Calculated properties

| crystal | symmetry | system | observed | functional | result |
|---|---|---|---|---|---|
| wurtzite InN | P63mc | -0.5% uniaxial strain along [0001] | - | PBEsol | average strain perpendicular to the loading direction 0.143 % |
| InAlO3 | R3m | +2.4% biaxial strain in the (0001) plane | - | PBEsol | lattice parameter along the a axis 3.320 Å; c-axis lattice parameter 17.57 Å; theoretical density 5.636 g/cm^3; mean nearest-neighbour distance 1.941 Å; shortest In nearest-neighbour distance 2.173 Å; maximum distance from In to its first-shell neighbors 2.203 Å |
| RuMo | No. 166 | on the lattice of RuRh | - | MACE-MPA-0 (machine-learned potential) | lowest Γ-point phonon frequency excluding acoustic modes (imaginary reported as negative) 83.41 1/cm |
| zinc blende beryllium selenide | - | - | - | PBE | directionally averaged hole effective mass (harmonic mean) 0.359 m0 |
| α-titanium | - | at 10 GPa | Ti (P63/mmc) at ambient pressure: volume 17.66 Å³/atom (diffraction) | PBEsol | atomic volume 15.4 Å³/atom |
| hafnium metal | No. 225 | - | Hf (hcp, P63/mmc): longitudinal speed of sound 3671 m/s (293 K), transverse speed of sound 2000 m/s; Hf (phase not stated): Debye temperature 252 K (mostly from low-temperature calorimetry) | PET-OMAD-S (machine-learned potential) | longitudinal acoustic velocity (polycrystalline average) 3.309 km/s; isotropic aggregate V_S 1.479 km/s; Debye temperature from elastic constants 178.3 K |
| AlIn | P4/mmm | - | - | PBEsol | D(E) averaged from about 0.4 eV below to about 0.4 eV above E_F 0.438 states/eV per atom; highest phonon frequency at q = 0 for the cell used in the calculation 192.6 1/cm |
| Ga3Ni2 | No. 164 | - | volume 13.89 Å³/atom (diffraction) | PBEsol | atomic volume 13.5 Å³/atom |
| magnesium germanium nitride | No. 160 | -1.2% biaxial strain in the (0001) plane | - | PBEsol | out-of-plane strain ε_⊥ for the (0001) orientation 0.474 % |
| NiMo | No. 221 | - | - | EAM (force field) | atomic volume 13.7 Å³/atom |
| rock salt hafnium(III) nitride | - | - | - | PBEsol | electron-phonon coupling strength λ 0.724; electronic MFP λ_e (T = 300 K) 6.034 nm |
| α-gallium mononitride | - | -0.75% biaxial strain in the (0001) plane | unstrained GaN (P63mc): volume 11.52 Å³/atom (diffraction) | PBE | atomic volume 12.0 Å³/atom |